DFT results

[PBEsol] CsCNS (space group Pnma), (100) surface, 4.1 Å film: calculated band gap = 4.3 eV
[PBE] O4SiSn (space group I4_1/amd), (110)-oriented surface, 9.3 Å thick film: ionization potential = 7.9 eV
[PBE] CdO4SnZn (space group Imma), neutral Cd_{Sn} center, 28-atom supercell, referenced to the pure elements (remark: doubtful: it includes the strain energy of another functional's geometry): formation energy = 4.2 eV
[r²SCAN] PtCu3 (space group P2/m), (100) surface, 4.2 Å film (remark: doubtful: it includes the strain energy of another functional's geometry): surface energy = 2.0 J/m2
[PET-OMat-S (machine-learned potential)] brannerite-type CdV2O6 (space group C2/m), (010) surface, 5.3 Å film: surface energy = 0.6 J/m2
[PBEsol] Na4MoWO8 (space group F-43m) (remark: doubtful): electron effective mass = 7.35 m_e
[PBEsol] ZrPtGe2 (space group Pmn21), (010) surface, 18.6 Å film: density of states within about 0.2 eV of the Fermi level = 0.435 states/eV per atom
[r²SCAN] Y3Al2 (space group P42/mnm), (100) surface, 16.5 Å film (remark: doubtful: it includes the strain energy of another functional's geometry): surface energy = 1.3 J/m2
[rev-vdW-DF2] r-BN (space group R3m): calculated smallest direct gap = 4.705 eV [measured: BN (hexagonal (layered), P63/mmc): smallest direct gap = 6.42 eV (film, 300 K, photocurrent excitation spectroscopy)]
[HSE06@PBE] InGaAlAs3, (100) film, about 8 Å thick ({100} on the underlying tetragonal axes), with P for the outermost As: calculated band gap = 1.7 eV
[LDA] BiMg2O12Sb3 (space group Cmm2), neutral V_{O} center (site 2 of 6), 36-atom supercell, referenced to the pure elements (remark: doubtful: it includes the strain energy of another functional's geometry): formation energy = 3.5 eV
[HSE06@PBE] SnF4 (space group I4/mmm), sheet, 2 layers: ionization potential = 12.6 eV
[r²SCAN] Co2GeSi (space group P2_1), (100)-oriented surface, 9.1 Å thick film: work function = 4.6 eV
[PBE] Co2NiSi6 (space group Immm), neutral Co_{Ni} center, 36-atom supercell, referenced to the pure elements: formation energy = -0.1 eV
[LDA] AlN2Sc (space group P-6m2): formation energy = -1.8 eV/atom
[MACE-MPA-0+D3(BJ) (machine-learned potential)] Y2TaNbO8 (space group C2): transverse speed of sound in a polycrystal = 3.263 km/s, elastic Debye temperature = 467.7 K
[PBE] AgPt (space group P4/mmm) (remark: doubtful): density of states within about 0.4 eV of the Fermi level = 0.661 states/eV per atom
[PBE] ReSiTi (space group P-62m), neutral V_{Ti} center, 27-atom supercell, referenced to the pure elements: formation energy = 4.5 eV
[PBEsol] FeNiB2 (space group Amm2), (010) surface, 5.7 Å film: mean distance to the nearest neighbour = 1.904 Å, distance between the film's outermost nuclei = 4.161 Å, shortest distance between two atoms = 1.754 Å
[LDA] 2H-Te2W, 2D sheet, 2 layers thick: ionization potential = 5.0 eV
[revPBE] Pb4SnSeTe4 (space group Imm2), (100) surface, 4.6 Å film: electron affinity = 3.2 eV
[PET-OMAD-S (machine-learned potential)] Al3As2P (space group I-4m2), (100)-oriented surface, 10.0 Å thick film: surface energy = 0.9 J/m2
[PET-OMAD-S (machine-learned potential)] Bi2LuPt2Sc (space group R3m), (11-20)-oriented surface, 4.7 Å thick film: surface energy = 1.0 J/m2
[PBEsol] CsCl-type LiPd (space group Pm-3m), Ag_{Pd} center, 1 in every 16 substituted: substitution energy = 0.1 eV
[PW91] zinc-blende AsB, S_{As} center, 1 in every 16 substituted (remark: doubtful: it includes the strain energy of another functional's geometry): substitution energy = 1.4 eV
[MACE-MPA-0 (machine-learned potential)] Cu2O (space group Pn-3m): shear modulus (Hill average) = 8.61 GPa, Young's modulus (Hill average) = 25.20 GPa, elastic constant C11 = 130.9 GPa, elastic constant C12 = 107.3 GPa, elastic constant C44 = 6.95 GPa, Poisson's ratio (Hill average) = 0.464 [measured: shear modulus = 10.3 GPa (single crystal, ultrasonic), Young's modulus = 30.12 GPa, C11 = 116.5 GPa (pulse-echo), C12 = 100.3 GPa (pulse-echo), C44 = 12.1 GPa (pulse-echo), Poisson's ratio = 0.453 (Cu2O type, 293 K, Hill average from single-crystal elastic constants, ultrasonic pulse)]
[AM05] CNTi2 (space group P-3m1), (10-10)-oriented surface, 10.4 Å thick film: density of states within about 0.2 eV of the Fermi level = 0.597 states/eV per atom
[PBEsol] Al2C3Zr5 (space group C2/m), neutral C_{Al} center, 30-atom supercell, referenced to the pure elements: formation energy = 3.3 eV
[PBEsol] Ag4SeTe (space group Pc): formation energy = 0.0 eV/atom
[MS2] GaAlAs2 (space group P1), neutral Al vacancy (site 2 of 3), 24-atom cell, from the pure elements (remark: doubtful: it includes the strain energy of another functional's geometry): formation energy = 4.4 eV
[LDA] CoFeTi2 (space group P4/mmm), Mn_{Co} center, dopant: Mn, 25%: density of states within about 0.4 eV of the Fermi level = 0.721 states/eV per atom, net spin moment of the cell = 0.014 μB, largest spin moment on one atom = 0.005 μB
[PET-OMat-S (machine-learned potential)] Ge2W (space group I4/mmm), (001)-oriented surface, 12.4 Å thick film: surface energy = 1.3 J/m2